| Crystal | Space group | System | Method | Remark | Result | expt. |
|---|---|---|---|---|---|---|
| ScY₆Li | P6̄m2 | - | PET-MAD-S 1.6 (machine-learned potential) | - | volume 30.5 Å³ per atom | - |
| ordered In₀.₂₅Ga₀.₇₅Te₀.₂₅Se₀.₇₅ | P3m1 | shear strain of +2.4% between the [11̄00] and [112̄0] directions | r2SCAN+D3(BJ)-ATM | - | hole mass (harmonic mean over directions) 0.266 m_e; energy relative to the unstrained cell 1.522 meV/atom; shear stress 0.744 GPa | - |
| HAlO2 | Pa-3 | +0.8% uniaxial strain along [001] | DFT-r2SCAN | - | volume 6.8 Å³ per atom | unstrained HAlO2 (Pnma): volume = 7.38 Å³/atom (diffraction) |
| ordered PtSe₁.₅Te₀.₅ | P3m1 | - | vdW-DF-C09 | - | density of states within about 0.2 eV of the Fermi level 0.564 states/eV per atom | - |
| Li₂AuZnCd₄ | R3m | - | DFT-PBE | - | density of states within about 0.2 eV of the Fermi level 0.282 states/eV per atom | - |
| AsGa2AlN4 | P-4m2 | at 6 GPa | DFT-PBE | - | volume 12.2 Å³ per atom | - |
| InGaAlSb₃ | P6₃mc | - | PET-OMat-S (machine-learned potential) | - | bulk modulus 43 GPa | - |
| LiNbO₂ | P3m1 | under 2 GPa | PBE+D3(BJ) | - | change in volume -1.604 % | - |
| YSc2InN4 | I-4m2 | - | LAK | doubtful: it includes the strain energy of another functional's geometry | energy of formation -1.46 eV per atom | - |
| TaCu₅ | P6₃22 | - | DFT-PBEsol | doubtful: it includes the strain energy of another functional's geometry | energy of formation 0.16 eV per atom | - |
| TaSi2C3 | P3m1 | - | rev-vdW-DF2 | - | density 6.729 g/cm³; mean distance to the nearest neighbour 1.869 Å; lattice constant a 2.865 Å; lattice constant c 9.481 Å; mean distance from the Ta site to its first shell of neighbours 2.203 Å | - |
| Co₂Ni₃Si₁₀ | Immm | -1% (001) biaxial strain | PET-OMat-S (machine-learned potential) | - | energy relative to the unstrained cell 1.812 meV/atom; mean in-plane stress, positive in tension -2.345 GPa | - |
| ordered Cd₀.₂₅Mg₀.₇₅S₀.₈₇₅Se₀.₁₂₅ | Cm | - | PBEsol+D3(BJ) | - | energy of formation -1.27 eV per atom | - |
| SnGeN2 | Ima2 | -1.5% biaxial strain in the (001) plane | DFT-r2SCAN | - | lattice constant a 5.578 Å; lattice constant b 7.620 Å; lattice constant c 5.125 Å; density 6.688 g/cm³; mean distance to the nearest neighbour 1.949 Å; shortest distance from Ge to its first shell of neighbours 1.830 Å | - |
| WTeO₆ | P4mm | - | HSE06@PBE | - | theoretical band gap 2.16 eV | - |
| NiBr2 | R-3m | - | DFT-PBE | - | net moment 0.67 μB per atom | - |
| calcite-type GaBO₃ | R3̄c | -2.4% (0001) biaxial strain | DFT-r2SCAN | - | lattice constant a 4.472 Å; lattice constant c 14.49 Å; density 5.102 g/cm³; mean distance to the nearest neighbour 1.487 Å; shortest distance from Ga to its first shell of neighbours 1.970 Å; longest distance from Ga to its first shell of neighbours 1.970 Å | unstrained GaBO3 (R-3c): a = 4.571, c = 14.192 Å (single crystal, 293 K, single-crystal X-ray diffraction) |
| ordered Co₂Hf₀.₅Zr₀.₅Si₂ | Cmmm | - | LAK | - | theoretical band gap 0.00 eV | - |
| Cu2FeSnSe4 | I-42m | - | DFT-PBE | - | density of states within about 0.2 eV of the Fermi level 0.402 states/eV per atom; spin polarisation near the Fermi level -46.28 %; largest spin moment on one atom 3.038 μB | - |
| ordered Hf₀.₄Zr₀.₆S₂ | I4/mmm | - | DFT-r2SCAN | - | density of states within about 0.4 eV of the Fermi level 0.131 states/eV per atom | - |
| Cs₂SnSe₃ | C2/m | - | MACE-MPA-0+D3(BJ) (machine-learned potential) | - | energy of formation -0.97 eV per atom | - |
| Li₂CaMgAsPO₈ | P3 | - | MACE-MPA-0 (machine-learned potential) | without LO-TO splitting | top optical phonon 1055 cm⁻¹ | - |
| Zr2PtNiSi4 | Pm | - | DFT-PBE | doubtful: it includes the strain energy of another functional's geometry | energy of formation -0.56 eV per atom | - |
| Ru₂NiAl₃ | Cmmm | -1.5% (001) biaxial strain | DFT-PBEsol | - | volume 12.5 Å³ per atom | - |